First-principles data

Compound & Space group & System & Functional & Remark & Result & lab value \\
\hline
Ba3Sr2Cr5O15 & Cmmm & - & r²SCAN & - & maximum local spin moment 2.120 μB & - \\
Ba$_2$InNbO$_6$ (barium indium niobate) & P4/mmm, tetragonal & biaxially strained by +1% in the (001) plane & GGA-PBEsol & - & atomic volume 14.4 Å³ per atom & - \\
Mn$_3$PO$_7$ & R3m, rhombohedral & - & AM05 & - & density of electronic states g(E) within roughly 0.4 eV on either side of the Fermi level 0.335 states/eV per atom; spin polarization around the Fermi energy 92.29 %; maximum local spin moment 3.629 μB & - \\
Ga$_3$InTe$_2$Se$_2$ & P3m1, trigonal & biaxially strained by +2% in the (0001) plane & HSE06@PBE & doubtful: the gap is so narrow that the bands may be crossed or inverted & calculated band gap 0.05 eV & - \\
GaTaO$_4$ (gallium tantalate) & I4$_1$/amd, tetragonal & - & r²SCAN & - & single-crystal elastic constant C33 493.9 GPa; single-crystal elastic constant C44 76.69 GPa; polycrystalline Poisson's ratio ν (Hill average) 0.351; polycrystalline longitudinal elastic wave velocity v$_l$ 6.857 km/s; transverse acoustic velocity v$_T$ in polycrystalline form 3.286 km/s; Debye temperature (elastic) 494.3 K & - \\
Al$_2$O$_3$ (alumina) & R3m, rhombohedral & - & GGA-PBE & without LO-TO splitting & ω$_{max}$(Γ) 821 1/cm & Al2O3 (corundum, R-3c): highest zone-centre phonon 751 cm⁻¹ (ceramic, Raman backscattering) \\
Pb$_2$GeSe$_3$ & P$\bar{3}$m1, trigonal & biaxially strained by -0.5% in the (10$\bar{1}$0) plane & GGA-PBEsol & - & atomic volume 25.7 Å³ per atom & - \\
SnGeSi2O8 & Pmmm & +2.4% uniaxial strain along [010], other dimensions held & GGA-PBEsol & - & calculated band gap 2.09 eV & - \\
WCu$_2$Na$_2$O$_6$ & C2/m, monoclinic & - & GGA-PBEsol & - & magnetization M 0.00 μB/atom & - \\
SnTiCa$_2$O$_6$ & P4/mmm, tetragonal & - & LDA & doubtful: it includes the strain energy of another functional's geometry & E$_f$ -2.99 eV atom⁻¹ & - \\
BiSbS$_3$ & - & two-dimensional structure & GGA-PBE & doubtful & ionisation energy 6.35 eV & - \\
CaV4O8 & R-3m & - & GGA-PBEsol & - & magnetization M 0.32 μB/atom & - \\